First-principles data

According to GGA-PBEsol, Si substituting for Al (site 2 of 4) in InAl2N3 (space group P3m1) (1 in 12) (remark: doubtful) has a total spin magnetic moment of the cell of 0.107 μ_B and a largest on-site spin moment of 0.006 μ_B.
At the PET-OMat-S (machine-learned potential) level, dhcp Au shows a volume of 18.0 Å³ per atom. When Au (Fm-3m) is measured, the volume is 16.88 Å³/atom (293 K, diffraction).
At the GGA-PBE level, the (100) surface of LuOs2Si2 (space group I4/mmm) (4.1 Å film) (remark: doubtful: it includes the strain energy of another functional's geometry) shows a specific surface energy of 2.42 J/m^2.
According to vdW-DF-C09, Hf2KLaO6 (space group I-42m) has a calculated maximum gap around the Fermi energy of 4.037 eV and a calculated E_LUMO − E_HOMO of 4.037 eV.
At the BLYP level, the CGe3Si3Sn(010) surface (space group Cm) (3.8 Å thick) shows a work function of 4.48 eV.
According to GGA-PBE, Al5AsP4 (space group R3m) has a lowest zone-center optical phonon frequency (negative if imaginary) of 63.06 cm⁻¹.
According to r2SCAN+D4, AgIn2Na3 (space group Fd-3m) has an electronic density of states near the Fermi level (within about 0.4 eV) of 0.330 states/eV per atom.
At the GGA-PBE level, a thin (100)-oriented layer of O2Si (thickness: approx. 8 Å) shows an ionization energy of 8.65 eV.
According to GGA-PBEsol, a nitrogen substitutional on carbon (next to 4 Si) in C2GeSi (space group P-4m2) (1 of 16 replaced) has a ΔE_sub of -0.48 eV.
According to GGA-PBEsol, the InKS2(110) surface (space group I-42d) (5.1 Å thick) has an average nearest-neighbor distance of 2.619 Å, a film thickness measured between the outermost atomic centers of 3.566 Å and a separation of the closest pair of atoms of 2.456 Å.
According to GGA-PBEsol, the AuBe(001) surface (space group P213) (7.0 Å thick) has an electronic density of states near the Fermi level (within about 0.2 eV) of 0.315 states/eV per atom.
At the r2SCAN+D3(BJ) level, a freestanding sheet of Cl3Sc (space group R-3) (1L) shows an ionization energy of 8.54 eV.
According to PET-OMAD-S (machine-learned potential), Be3Cu (space group C2/m) has a volume of 8.6 Å³ per atom.
At the LDA (VWN) level, a sheet of GeSe2 (space group P-3m1) (2 layers) shows an electronic density of states near the Fermi level (within about 0.2 eV) of 0.294 states/eV per atom.
At the PBE+D3(BJ) level, neutral interstitial molybdenum in MoSSe3W (space group Cm) (periodic cell with 24 atoms) shows a largest displacement of a host atom of 0.996 Å.
At the HSE06@PBE level, the Ca2ClSb(11-20) surface (space group P3m1) (11.4 Å thick) shows a calculated band gap of 1.85 eV.
According to GGA-PBEsol, anatase TiO2 (space group I41/amd) has an average high-frequency dielectric constant of 6.717, a long-wavelength index of refraction (isotropic average) of 2.592 and an optical birefringence (extraordinary minus ordinary) of -0.113. In the lab, it shows an electronic permittivity of 6.25 (anatase, at 600 nm), a refractive index of 2.55 (anatase, visible) and a size of the birefringence of 0.0732 (anatase, at 589 nm, 298 K).
According to rSCAN, the hcp Co(0001) surface (space group P63/mmc) (17.8 Å thick) has a work function of 5.10 eV. Experimentally, the (0001) surface of Co (P63/mmc) has a work function of 5.1 eV (hcp, (0001) face, 300 K, photoemission).
At the GGA-PBE level, a thin (110)-oriented layer of AlAs (thickness ~14 Å, P replacing the outermost As atoms) shows a calculated E_g (direct) of 1.365 eV.
At the DFT-LDA level, MoS4Sn (space group Pmmn) shows a volume of 19.4 Å³ per atom.
At the EAM (force field) level, AuPt (space group P4/mmm) shows a bulk modulus B_0 of 216 GPa.
At the PET-OMat-S (machine-learned potential) level, AlAs4Ga3 (space group Pm) shows a volume of 23.7 Å³ per atom.
At the optB88-vdW level, the neutral hydrogen vacancy in fluorite-type H2Lu (periodic cell with 24 atoms) shows an electronic density of states near the Fermi level (within about 0.4 eV) of 0.242 states/eV per atom.
According to r²SCAN, the (100) surface of Au4N3F3 (space group C2) (17.9 Å film) (remark: doubtful: it includes the strain energy of another functional's geometry) has a specific surface energy of 0.38 J/m^2.
According to GGA-PBEsol, a neutral B vacancy in MgAlB4 (space group Immm) (24-atom cell, from the pure elements) has a formation energy of 2.51 eV.
At the PBE+D3(BJ) level, the GeMgN2(11-20) surface (space group P3m1) (4.9 Å thick) shows an ionization energy of 4.97 eV.
At the GGA-PBEsol level, C2SiW (space group P63mc) shows a unit-cell parameter a of 3.086 Å and a c-axis lattice parameter of 11.18 Å.
According to PBE+D3, the (11-20) surface of CaCd2As2 (space group P-3m1) (6.7 Å film) has a calculated band gap of 0.20 eV.
At the PBE+D3(BJ) level, GeO6SnZn2 (space group R3) (remark: doubtful: it includes the strain energy of another functional's geometry) shows a formation energy of -1.59 eV atom⁻¹.
According to DFT-LDA, the GeSiSn2(11-20) surface (space group P3m1) (6.4-Å-thick slab passivated with hydrogen) (remark: doubtful: it includes the strain energy of another functional's geometry) has a γ (relative to bulk and molecular H2) of 0.058 J/m^2.
According to DFT-LDA, the Ge2Si(100) surface (space group C2/m) (5.9-Å-thick slab passivated with hydrogen) has an ionization energy of 4.57 eV.
According to RPBE, the Au2BaMn(110) surface (space group P4/mmm) (4.9 Å thick) has an electronic density of states near the Fermi level (within about 0.2 eV) of 0.507 states/eV per atom, a near-E_F spin polarization of -28.92 % and a largest on-site spin moment of 4.117 μ_B.